DFT results

compound  space group  system  theory  remark  result  measured
MoGeSi  I4mm  +2% biaxial strain in the (001) plane  DFT (PBEsol)  doubtful  mean density of states in a window of roughly ±0.2 eV centred on E<sub>F</sub> 0.117 states/eV per atom  -
delta2-molybdenum mononitride  -  +2% uniaxial strain along [1-100], other dimensions held  DFT (PBEsol)  -  mean density of states in a window of roughly ±0.2 eV centred on E<sub>F</sub> 0.468 states/eV per atom; average Fermi velocity 6.890 10⁵ m/s  -
trigonal Ta<sub>2</sub>CN  P3m1  -2% biaxial strain in the (0001) plane  r2SCAN meta-GGA  -  mean density of states in a window of roughly ±0.2 eV centred on E<sub>F</sub> 0.521 states/eV per atom; average Fermi velocity 3.812 10⁵ m/s; elastic strain energy 10.68 meV per atom; direction-averaged in-plane stress σ<sub>ip</sub> (positive for tension) -6.438 GPa  -
cubic niobium nitride  -  at 7.5 GPa  r2SCAN meta-GGA  doubtful  mean density of states in a window of roughly ±0.2 eV centred on E<sub>F</sub> 0.443 states/eV per atom  -
tetragonal AuNiO<sub>2</sub>  P-4m2  +2.4% uniaxial strain along [110]  WC  -  mean density of states in a window of roughly ±0.2 eV centred on E<sub>F</sub> 0.684 states/eV per atom  -
half-Heusler MnPtSn  F-43m  -  DFT (PBEsol)  -  mean density of states in a window of roughly ±0.2 eV centred on E<sub>F</sub> 0.616 states/eV per atom; average Fermi velocity 5.118 10⁵ m/s; spin polarization near the Fermi level -19.67 %; maximum site-projected spin moment 3.591 μB  ordered moment = 3.52 μB (cubic half-Heusler, for Mn, 2 K, powder neutron diffraction)
hexagonal CdSiS<sub>2</sub>  P-6m2  -  DFT (PBE)  -  mean density of states in a window of roughly ±0.2 eV centred on E<sub>F</sub> 0.198 states/eV per atom  -
tetragonal SRO  I4/mcm  -  revTPSS  -  mean density of states in a window of roughly ±0.2 eV centred on E<sub>F</sub> 0.322 states/eV per atom; spin polarization near the Fermi level -51.76 %; maximum site-projected spin moment 1.348 μB  SrRuO3 (Pnma): ordered moment = 1.4 μB (for Ru, neutron powder diffraction)
C15 ZrV<sub>2</sub>  -  -  PW91  -  mean density of states in a window of roughly ±0.2 eV centred on E<sub>F</sub> 1.825 states/eV per atom  -
cubic Co<sub>4</sub>Ti<sub>3</sub>Al  Im-3m  -  DFT-LDA  -  mean density of states in a window of roughly ±0.2 eV centred on E<sub>F</sub> 1.111 states/eV per atom; spin polarization near the Fermi level 10.76 %; maximum site-projected spin moment 0.265 μB  -
monoclinic Ni<sub>3</sub>Sn<sub>2</sub>Sb<sub>2</sub>  C2/m  -  LAK  -  mean density of states in a window of roughly ±0.2 eV centred on E<sub>F</sub> 0.375 states/eV per atom  -
rhombohedral titanium(III) oxyfluoride  R-3m  -  DFT (PBE)  -  mean density of states in a window of roughly ±0.2 eV centred on E<sub>F</sub> 0.739 states/eV per atom; spin polarization near the Fermi level 99.74 %; maximum site-projected spin moment 0.915 μB  -